Task: estimate the PBEsol result for tetragonal Ta$_3$WSi$_4$C$_8$ [I$\bar{4}$m2, no. 119].
Answer: average volume per atom 12 A^3/atom

Task: estimate the MACE-MPA-0 (machine-learned potential) result for orthorhombic TiMoVN$_3$ [Imm2, no. 44] (P = 9 GPa).
Answer: average volume per atom 9 A^3/atom

Q: What does MACE-MPA-0 (machine-learned potential) give for Pt3NiCu8 [Pmmm] (+1.5% uniaxial strain along [100])?
A: The average volume per atom is 13 A^3/atom.

Task: estimate the GFN1-xTB (tight binding) result for InGa3AlP5 [R3m].
Answer: average volume per atom 23 A^3/atom

Task: estimate the LDA result for InAlO3 [R3] (+2.25% biaxial strain in the (0001) plane).
Answer: average volume per atom 11 A^3/atom

Task: estimate the PBE+D3(BJ) result for HfSnVTe6 [P3m1].
Answer: average volume per atom 28 A^3/atom

Q: What does LDA give for trigonal Pt$_2$MnSe$_3$ [P$\bar{3}$m1, no. 164]?
A: The average volume per atom is 19 A^3/atom.

Measurements on unstrained GeS2 (I-42d) find a volume of 22.88 Å³/atom (diffraction).
Q: What does rVV10 give for GeS2 [Ibam] (-2.4% biaxial strain in the (001) plane)?
A: The average volume per atom is 25 A^3/atom.

Q: What does rev-vdW-DF2 give for trigonal NiWS$_3$Se [P3m1, no. 156] (P = 3 GPa)?
A: The average volume per atom is 17 A^3/atom.

Q: What does r²SCAN give for trigonal Ti$_4$Mo$_2$CN [P$\bar{3}$m1, no. 164] (P = 8 GPa)?
A: The average volume per atom is 13 A^3/atom.

Q: What does PBEsol give for orthorhombic ordered PdGe$_{0.5}$Si$_{0.5}$ [Pmn2$_1$, no. 31]?
A: The average volume per atom is 15 A^3/atom.

Task: estimate the PBEsol result for rhombohedral ordered ZnSe$_{0.5}$Te$_{0.5}$ [R3m, no. 160] (under uniaxial strain of +1% in the [0001] direction).
Answer: average volume per atom 25 A^3/atom

Q: What does PBE give for HfZrN2 [Pmmn]?
A: The average volume per atom is 12 A^3/atom.

Task: estimate the PET-OMat-S (machine-learned potential) result for MnVO3 [R-3] (at 1.5 GPa).
Answer: average volume per atom 11 A^3/atom

Measurements on SiC (P3m1) find a volume of 10.34 Å³/atom (diffraction).
Task: estimate the PBEsol result for 19H-silicon carbide.
Answer: average volume per atom 10 A^3/atom

Q: What does r²SCAN give for trigonal Cd$_2$SnSe$_3$ [P$\bar{3}$m1, no. 164]?
A: The average volume per atom is 24 A^3/atom.